DFT results

Task: estimate the DFT (LDA) result for a sheet of ZrVAs2Cl2 [Pm] (1 layer).
Answer: density of states within about 0.2 eV of the Fermi energy 0.684 states/eV per atom, spin polarization near E_F 48.02 % and maximum local spin moment 0.722 μB

Task: estimate the DFT-PBEsol result for ScInN2 [P3m1] (remark: doubtful).
Answer: ε(0) 14.9

Task: estimate the DFT-PBEsol result for a neutral P-on-Al antisite (3-fold site) in Al2NP [P3m1] (36-atom cell).
Answer: calculated ε(lowest unoccupied) − ε(highest occupied) 0.000 eV

Q: What does SevenNet-l3i5 (machine-learned potential) give for a N atom occupying an O lattice site (NO) (next to 2 Nb and 1 Ru) in RuNbO₄ [Cmmm] (1/16 substitution)?
A: The energy of substitution is 2.88 eV.

Q: What does HSE06@PBE give for Al2PAs [R3m]?
A: The calculated largest energy gap near the Fermi level is 2.039 eV and the calculated ε(lowest unoccupied) − ε(highest occupied) is 2.039 eV.

Task: estimate the HSE06@PBE result for a nanosheet of In₃Ga₃Se₄Te₂ [Cm] (1L).
Answer: ionization energy 5.95 eV

Task: estimate the MACE-MPA-0 (machine-learned potential) result for the (112̄0) surface plane of CdInAlO₄ [R3m] (d_slab = 5.0 Å).
Answer: specific surface energy 0.91 J/m2

Task: estimate the DFT-PBEsol result for the (101̄0) surface plane of InGaS₃ [R32] (d_slab = 3.7 Å).
Answer: specific surface energy 0.13 J/m2

Task: estimate the DFT-PBEsol result for Mg2Zn3O5 [Imm2].
Answer: calculated largest energy gap near the Fermi level 1.345 eV and calculated ε(lowest unoccupied) − ε(highest occupied) 1.345 eV
Measurements on Zn0.6Mg0.4O (alloy, wurtzite, P63mc) find an optical gap of 4.35 eV (film, 298 K, approximate, excitonic absorption edge, barrier layers, optical transmittance).

Task: estimate the DFT-PBEsol result for MnP-type PdSi [Pnma].
Answer: mean atomic volume 14.5 Å³ per atom
As measured, it has a volume of 14.65 Å³/atom (diffraction).

Q: What does SevenNet-l3i5 (machine-learned potential) give for a sheet of Ta3NbS8?
A: The average in-plane Young's modulus Y_2D is 74.55 N/m.

Q: What does DFT-PBEsol give for the (112̄0) surface plane of TaNbN₂ [P6̄m2] (d_slab = 5.9 Å)?
A: The density of states within about 0.2 eV of the Fermi energy is 0.536 states/eV per atom.